Computed values

C$_{2}$H$_{3}$P (space group Cmc2$_{1}$), at p = 4.5 GPa
functional: DD-r2SCANH
calculated E$_{g}$: 4.21 eV

CrVO4-type PVO$_{4}$ (space group Cmcm), ↑↑↓↓
functional: PBEsol+U
largest single-site spin moment (m$_{max}$): 1.906 μB
ΔE vs. the state converged from a ferromagnetic initial guess: -8.014 meV per V atom
expt.: PVO4 (Cmcm): ordered moment 0.8 μB (for V, at 2 K, by neutron diffraction, on a powder)

ZrTaGaC (space group P$\bar{3}$m1)
functional: DFT-r2SCAN
E$_{f}$: -0.72 eV/atom

Ru$_{3}$Cd$_{7}$ (space group Im$\bar{3}$m)
functional: DFT-PBEsol
calculated E$_{g}$: 0.00 eV

Ti$_{4}$CoCu$_{8}$Al$_{3}$ (space group P4/mmm), biaxial ε$_{∥}$ = +1.6%, (001) plane
functional: DFT-PBEsol
magnetic moment: 0.23 μ_B/atom

Sb$_{8}$S$_{9}$ (space group R$\bar{3}$m), -1.6% axial strain in the [1$\bar{1}$00] direction
functional: rev-vdW-DF2
atomic volume: 25.0 Å³/atom

CsBrF$_{2}$ (space group R$\bar{3}$m)
functional: SOGGA
C$_{11}$: 18.94 GPa
C$_{12}$: 11.70 GPa
C$_{13}$: 10.71 GPa
C$_{33}$: 14.15 GPa
C$_{44}$: -1.07 GPa

InAsS$_{3}$Se (space group P1)
functional: PET-OMat-S (machine-learned potential)
remark: without LO-TO splitting
maximum zone-center phonon frequency (no LO-TO splitting): 383 cm-1

Cr$_{3}$Au (space group Pm$\bar{3}$n)
functional: PET-OMat-S (machine-learned potential)
wavenumber of the lowest-lying optical phonon at the Brillouin zone centre (negative if imaginary): 66.39 cm-1

C$_{12}$H$_{12}$Cl$_{12}$ (space group P$\bar{1}$)
functional: r2SCAN+rVV10
m$_{h}$* (harmonic average over directions): 3.284 m₀

In$_{3}$Ga$_{4}$SbAs$_{6}$ (space group R3m)
functional: PET-OMat-S (machine-learned potential)
bulk modulus: 51 GPa

Ba$_{2}$SrBr$_{6}$ (space group P$\bar{6}$2m)
functional: DFT-PBEsol
m$_{h}$* (harmonic average over directions): 0.925 m₀
Hill-averaged shear modulus G$_{H}$: 14.71 GPa
polycrystalline Young's modulus (Hill): 38.53 GPa
C$_{11}$: 54.34 GPa
C$_{12}$: 28.57 GPa

carbon dioxide (space group Pbcn), at p = 6 GPa
functional: HSE06+D3
calculated direct band gap: 8.684 eV

SrPd$_{5}$Ge$_{2}$ (space group Immm), biaxial ε$_{∥}$ = +1.2%, (001) plane
functional: DFT-PBEsol
atomic volume: 17.6 Å³/atom

Hf3Co4Al (space group R-3m)
functional: DFT-HSE06
remark: without LO-TO splitting
maximum zone-center phonon frequency (no LO-TO splitting): 259 cm-1

KYNb$_{2}$O$_{6}$ (space group I$\bar{4}$2m), in the unit cell of KLaNb$_{2}$O$_{6}$
functional: DFT-r2SCAN
average nearest-neighbour interatomic distance: 2.144 Å
average nearest-neighbor distance at the 12-coordinate Y site: 2.848 Å